BLYP run on LiTiPb2O6 (R3), +3% uniaxial strain along [1-100] finished: electronic DOS in a window of about ±0.2 eV centered on the Fermi energy = 0.296 states/eV per atom
r²SCAN run on Mn13Co2 (C2/m) (remark: doubtful) finished: density = 6.785 g/cm3, mean nearest-neighbour (NN) spacing = 2.591 Å, unit cell dimension a = 11.29 Å, unit-cell edge length b = 3.827 Å, lattice constant c = 9.637 Å, β (conventional cell) = 102.0 degrees
HISS run on La2Co2SiGeP2 (P2_1/m), FM finished: electronic DOS in a window of about ±0.4 eV centered on the Fermi energy = 0.277 states/eV per atom, spin polarization near EF = 25.68 %, largest atomic spin magnetic moment = 1.753 μB
PBEsol run on Ca3Mn2FeO9 (P3m1), in the unit cell of Sr3Mn2FeO9 finished: electronic DOS in a window of about ±0.4 eV centered on the Fermi energy = 0.285 states/eV per atom, spin polarization near EF = 33.47 %, largest atomic spin magnetic moment = 2.917 μB
PBEsol run on SnGe4S5 (C2/m) finished: average distance from the S site to its 6 nearest neighbors = 2.712 Å
PBEsol run on RuCo4Cu4 (I4/mmm) (remark: without LO-TO splitting) finished: highest optical phonon frequency at Γ = 284 cm-1
MACE-MPA-0 (machine-learned potential) run on NbS (P-6m2) finished: mean atomic volume = 15 Å³/atom; vs experiment: volume = 15.55 Å³/atom (diffraction)
r²SCAN run on CdZnGe2As4 (I-4), uniaxial [001] strain of +1.6%, laterally clamped finished: E_strain = 1.713 meV per atom, uniaxial stress σ (positive in tension) = 1.489 GPa